Computed values

Calculations on ordered Sn0.5Ge0.5O2 (Cmmm) ((001) in-plane biaxial strain of +2%, no out-of-plane cell relaxation) with GW (G0W0 from PBE) yield a calculated E_gap of 2.09 eV.
Calculations on ordered Zr0.5Hf0.5O2 (R-3m) with DFT (PBE) yield a calculated E_gap of 3.50 eV.
Calculations on W3MoS5Se3 (Pm) (at a pressure of 2 GPa) with PBE0@PBE yield a calculated E_gap of 1.91 eV.
Calculations on AgLiO (P63/mmc) (in the unit cell of NaLiO) with SCAN yield a calculated E_gap of 0.00 eV.
With r2SCAN0, we obtain for hexagonal CdS a calculated E_gap of 3.09 eV. Measurements on it find a band gap of 2.58 eV (at 1.3 K).
With DFT (r2SCAN), we obtain for PX-phase PbTiO3 ((001) in-plane biaxial strain of +3.6%, no out-of-plane cell relaxation) a calculated E_gap of 2.74 eV.
With hybrid DFT (HSE06), we obtain for ordered CoGe0.25Si0.75 (R3) (uniaxial [0001] strain of +1%) a calculated E_gap of 0.00 eV.
With HSE06@PBE, we obtain for Al3B5N8 (Pmm2) a calculated E_gap of 4.14 eV.